DFT results

| Crystal | Symmetry | System | measured | Method | Remark | Result |
|---|---|---|---|---|---|---|
| ordered Hf0.25Zr0.25Ti0.5O2 | C222 | ε_[001] = -1.6%, uniaxial | - | PBEsol | - | energy relative to the unstrained cell 1.439 meV/atom; uniaxial stress, positive in tension -2.177 GPa |
| SnZr2HfO8 | Amm2 | - | - | PBE | - | longest distance from Sn to its first shell of neighbours 2.087 Å |
| Co2EuP2 | I4/mmm | - | - | PET-OMat-S (machine-learned potential) | doubtful: it relaxed to a cell whose proportions differ from the given one's by over 8% | formation energy -0.93 eV/atom |
| Cd4SeTe3 | P3m1 | - | - | SCAN | - | hole mass (harmonic mean over directions) 0.207 m_e |
| VTaTi2S8 | Cmm2 | - | - | PBEsol | - | density 4.326 g/cm³; mean distance to the nearest neighbour 2.333 Å; lattice constant a 8.205 Å; lattice constant b 8.261 Å; lattice constant c 6.615 Å; mean distance from the S site to its 3 nearest neighbours 2.382 Å |
| 2H-SiC | P63mc | under an applied pressure of 10 GPa | SiC (2H, P63mc) at ambient pressure: band gap = 3.3 eV (indirect) | HSE06 | - | calculated band gap 3.21 eV |
| AuLiSb | P-43m | - | - | rev-vdW-DF2 | - | formation energy -0.15 eV/atom |
| ordered InSe0.5S0.5 | Amm2 | - | - | r2SCAN+D3(BJ) | - | density 5.043 g/cm³; mean distance to the nearest neighbour 2.583 Å |
| L12 Pt3Ag | - | - | volume = 14.83 Å³/atom (diffraction) | r2SCAN | - | volume 15.7 Å³/atom |
| cubic WO3 | - | - | WO3 (γ, monoclinic I): band gap = 2.6 eV (298 K) | LAK | - | calculated band gap 1.10 eV |
| B2 RhAl | Pm-3m | - | - | LAK | - | volume 13.6 Å³/atom |
| CoIrGe2 | P21 | - | - | PBE | - | shear modulus (Hill average) 44.53 GPa; Young's modulus (Hill average) 117.3 GPa |
| smithsonite (ZnCO3) | - | uniaxially strained by -3.6% along [0001], zero transverse strain | - | PBEsol | - | mean distance to the nearest neighbour 1.449 Å; shortest distance from C to its first shell of neighbours 1.291 Å; longest distance from C to its first shell of neighbours 1.291 Å |
| GeBiSbTe4 | - | isolated sheet, uniaxial strain of +1.5% parallel to the shortest primitive vector | - | HSE06@PBE | - | calculated smallest direct gap 0.896 eV |
| ordered Ga0.8Al0.2N | I-4m2 | - | Ga0.8Al0.2N (alloy, P63mc): optical gap = 3.88 eV (film, 298 K, n-type, on sapphire, transmission cut-off near 320 nm, optical transmission) | HSEsol | - | calculated smallest direct gap 3.131 eV |
| ordered Ta0.5Nb0.5As0.5P0.5 | Imm2 | - | - | PBE | - | lattice constant a 3.375 Å; lattice constant b 3.432 Å; lattice constant c 11.58 Å; density 9.398 g/cm³; mean distance to the nearest neighbour 2.562 Å; shortest distance from Ta to its first shell of neighbours 2.570 Å |